Task: estimate the DFT (r2SCAN) result for Bi incorporated on the Sn sublattice (Bi_{Sn}) in tin germanide SnGe₁₁ in Cm (1 in every 4 substituted).
Answer: energy of substitution 1.1 eV

Task: estimate the DFT (r2SCAN) result for a neutral Ge vacancy (site 2 of 7) in Ge7SiC4 in P3m1 (36-atom cell, from the pure elements).
Answer: defect formation energy -1.7 eV

Q: What does hybrid DFT (HSE06) give for the neutral Na vacancy (Vac_{Na}) (next to 2 F and 5 O) in Na₂SVO₄F₃ in P1̄ (44 atoms per supercell, pure elements as reference) (remark: doubtful: it includes the strain energy of another functional's geometry)?
A: The defect formation energy is 4.6 eV.

Q: What does rev-vdW-DF2 give for a neutral Ga vacancy (9-fold site) in Lu5Ga3O in Fmmm (36-atom cell, from the pure elements) (remark: doubtful: it includes the strain energy of another functional's geometry)?
A: The defect formation energy is 2.6 eV.

Task: estimate the DFT-PBEsol result for the (100) face of vanadium telluride VTe₄ in P4/mcc (12.7 Å slab).
Answer: surface energy per unit area 0.2 J m-2

Q: What does DFT-PBEsol give for the magnesium nickel oxide Mg₆NiO₈ in Fm3̄m?
A: The calculated largest spacing between adjacent energy levels near the Fermi level is 1.505 eV and the calculated HOMO-LUMO gap is 1.505 eV.

Task: estimate the GAM result for Bi8Se5Cl in Cm (close pair) (remark: doubtful: it includes the strain energy of another functional's geometry).
Answer: pair binding energy (negative = bound) -0.081 eV

Q: What does MS-PBEl give for CdNb2O6 in C2/m?
A: The formation energy per atom is -2.3 eV/atom.

Q: What does DFT (r2SCAN) give for In incorporated on the Ga sublattice (In_{Ga}) in scandium gallium aluminum nitride Sc₂GaAl₂N₅ in R3̄m (1 in every 4 substituted)?
A: The energy of substitution is 1.4 eV.

Task: estimate the DFT (r2SCAN) result for the potassium silver zirconium sulfide KAg₃ZrS₄ in P4̄3m.
Answer: bulk modulus B_0 35 GPa

Task: estimate the DFT (r2SCAN) result for Ba₅Ge₂Bi in Fmmm.
Answer: mean density of states in a window of roughly ±0.4 eV centred on E_F 0.430 states/eV per atom

Q: What does DFT-PBEsol give for a neutral C interstitial defect (Cᵢ) in uranium rhodium silicide U₂RhSi₃ in P6/mmm (36 atoms per supercell, pure elements as reference)?
A: The defect formation energy is 0.6 eV.

Task: estimate the hybrid DFT (HSE06) result for YAsO (100) in Imm2 (9.8 Å slab) (remark: doubtful: the cell's symmetry or starting geometry may have kept it from a lower structure).
Answer: mean density of states in a window of roughly ±0.2 eV centred on E_F 0.338 states/eV per atom

Q: What does hybrid DFT (HSE06) give for Al₃B₂As₅ (100) in Imm2 (5.6 Å slab)?
A: The surface energy per unit area is 0.9 J m-2.

Q: What does DFT-PBEsol give for intermetallic Ta₈Cr (110) in I4/mmm (6.9 Å slab)?
A: The surface energy per unit area is 2.6 J m-2.

Q: What does vdW-DF give for the (110) surface of HgF2 in Fm-3m (21.5 Å film)?
A: The ionization energy is 7.4 eV.

Q: What does DFT (r2SCAN) give for the neutral N vacancy (V_{N}) in Nb₃SiN in Cmcm (30-atom supercell)?
A: The avg. 1NN radial relaxation around the defect (+ outward, − inward) is 0.009 Å and the maximum host-atom displacement is 0.166 Å.

Task: estimate the hybrid DFT (HSE06) result for Hg2OCl in C2/c.
Answer: calculated largest spacing between adjacent energy levels near the Fermi level 2.748 eV and calculated HOMO-LUMO gap 2.748 eV

Q: What does PBEsol0 give for Mg7ReP4N12 in P1 (close pair) (remark: doubtful: it includes the strain energy of another functional's geometry)?
A: The pair binding energy (negative = bound) is -1.559 eV.

Q: What does DFT (r2SCAN) give for Zr incorporated on the Ti sublattice (Zr_{Ti}) (next to 5 C and 1 N) in TiHfCN in P4mm (1 in every 12 substituted)?
A: The mean density of states in a window of roughly ±0.4 eV centred on E_F is 0.276 states/eV per atom.

Task: estimate the hybrid DFT (HSE06) result for Ge substituting for Sn in Gd2Sn2O7 in Fd-3m (1 in 8).
Answer: calculated largest spacing between adjacent energy levels near the Fermi level 4.498 eV, calculated HOMO-LUMO gap 4.498 eV, total spin moment per cell 56 μ_B and largest on-site spin moment 6.928 μ_B
Experiment gives undoped Gd2Sn2O7 (Fd-3m) a band gap of 4.9 eV (experimental value quoted from Pei et al.).

Task: estimate the DFT (r2SCAN) result for the neutral Sr vacancy (V_{Sr}) in intermetallic Sr₂Zn₄GaSn₃ in P4̄m2 (30 atoms per supercell, pure elements as reference) (remark: doubtful: it includes the strain energy of another functional's geometry).
Answer: defect formation energy 3.0 eV

Q: What does r2SCAN+rVV10 give for La2Pd3CuAl4 in P-4m2?
A: The mean density of states in a window of roughly ±0.4 eV centred on E_F is 0.672 states/eV per atom.

Q: What does DFT-PBEsol give for the (100) surface of WCrB2 in I41md (7.5 Å film)?
A: The surface energy per unit area is 4.2 J m-2.